Calculated properties

monoclinic MnGaP2O8 (space group C2, no. 5) was studied in DFT-HSE06, where its calculated band gap Eg equals 3.57 eV. Within DFT-r2SCAN, rhombohedral GeSb2Se2Te2 (space group R-3m, no. 166) (+1% (10-10) biaxial strain) is found to have a unit cell dimension a of 4.140 Å, a lattice parameter c of 38.79 Å, a crystallographic density Dx of 6.254 g cm⁻³, a ⟨dNN⟩ of 2.903 Å, a minimum distance from Se to its nearest neighbors of 2.811 Å and a maximum first-shell bond length around selenium of 3.155 Å. Within DFT-r2SCAN, cubic LuRu (space group Pm-3m, no. 221) is found to have an E_f of -0.46 eV atom⁻¹. monoclinic RaS2 (space group C2/c, no. 15) (-1.6% (001) biaxial strain) was studied in DFT-r2SCAN, where its average volume per atom equals 31.6 A^3/atom. cubic HfIrGa (space group F-43m, no. 216) was studied in DFT (LDA), where its lowest q = 0 optical phonon frequency ν_opt (minus sign if imaginary) equals 135.4 cm⁻¹. Within DFT-PBEsol, tetragonal BePbSb2 (space group I-42d, no. 122) (under biaxial strain of +2% in the (100) plane, other dimensions fixed) (remark: without LO-TO splitting) is found to have a highest phonon wavenumber at q = 0 (without LO–TO splitting) of 454 cm⁻¹. Ga2Se2Te (space group R-3m) (+1% biaxial strain in the (0001) plane, other dimensions held) was studied in r²SCAN+rVV10, where its calculated band gap Eg equals 0.00 eV. Within r²SCAN-L, cubic NbRhCu4 (space group F-43m, no. 216) (at a pressure of 6 GPa) is found to have an average volume per atom of 12.5 A^3/atom. Ba2AlNbO6 (space group Fm-3m) was studied in r²SCAN+D3(BJ)-ATM, where its E_f equals -3.27 eV atom⁻¹. tetragonal TiNbMo6 (space group P4/mmm, no. 123) was studied in PET-OMat-S (machine-learned potential) (remark: without LO-TO splitting), where its highest phonon wavenumber at q = 0 (without LO–TO splitting) equals 284 cm⁻¹. Pd7Cd (space group Fm-3m) (-1.2% uniaxial strain along [110]) was studied in DFT-PBEsol (remark: without LO-TO splitting), where its highest phonon wavenumber at q = 0 (without LO–TO splitting) equals 234 cm⁻¹. Within DFT-r2SCAN, Li2AuInCl6 (space group R3) is found to have a crystallographic density Dx of 4.051 g cm⁻³, a ⟨dNN⟩ of 2.484 Å, a unit cell dimension a of 6.522 Å, a lattice parameter c of 17.97 Å and an avg. NN distance at the Au site (6 neighbors) of 3.064 Å. Measurements on CuTe (Pmmn) find a volume of 21.37 Å³/atom (diffraction). tetragonal CuTe (space group P4_2/mnm, no. 136) was studied in DFT-HSE06, where its average volume per atom equals 25.3 A^3/atom. Within OFR2, trigonal BeZnSe2 (space group P3m1, no. 156) (uniaxial [0001] strain of -3%) is found to have an E(ε) − E(0) of 8.043 meV/atom and a uniaxial tensile stress (negative in compression) of -4.358 GPa. orthorhombic LaYO3 (space group Pnma, no. 62) (at a pressure of 9 GPa) was studied in B3LYP, where its calculated band gap Eg equals 6.69 eV. Within SevenNet-l3i5 (machine-learned potential), Mg2ScWO6 (space group C2/m) is found to have a ΘD (elastic) of 545.9 K. tetragonal TiTaAl6 (space group P4/mmm, no. 123) was studied in vdW-DF-C09, where its D(E) averaged from about 0.2 eV below to about 0.2 eV above EF equals 0.281 states/eV per atom. Within DFT-r2SCAN, hexagonal Mg2Mn3O8 (space group P6_3mc, no. 186) (remark: doubtful: the cells may differ in a second way, such as a distortion that only some of them made, so their differences needn't come from the stated change; without LO-TO splitting) is found to have a highest phonon wavenumber at q = 0 (without LO–TO splitting) of 736 cm⁻¹. tetragonal AuAlS2 (space group I-42d, no. 122) was studied in RS-DDH, where its calculated band gap Eg equals 1.93 eV. rhombohedral ordered ZnS0.4Se0.2Te0.4 (space group R3m, no. 160) (uniaxial [1-100] strain of +1%) was studied in DFT-HSE06, where its average volume per atom equals 24.2 A^3/atom. In experiments on WS2 (P63/mmc), the smallest direct gap is 1.97 eV (roughly, as the A exciton's energy, at an unstated temperature, by spectroscopic ellipsometry, on exfoliated multilayer flakes). Within r²SCAN+D3(BJ), 2H-WS2 (uniaxial [11-20] strain of +1%) is found to have a calculated lowest direct bandgap of 1.845 eV. rhombohedral LiHgN (space group R3m, no. 160) (constrained to the LiCdN lattice) was studied in DFT-HSE06, where its calculated band gap Eg equals 0.00 eV. monoclinic K2Li2ThS4 (space group C2/m, no. 12) was studied in DFT-PBEsol, where its calculated lowest direct bandgap equals 2.578 eV. In the lab, unstrained SnS2 (P-3m1) shows a highest zone-centre phonon of 339 cm⁻¹ (single crystal, room-temperature far-infrared reflectivity). 2H-SnS2 (space group P-3m1, no. 164) (+1.6% (10-10) biaxial strain) was studied in rVV10 (remark: without LO-TO splitting), where its highest phonon wavenumber at q = 0 (without LO–TO splitting) equals 311 cm⁻¹.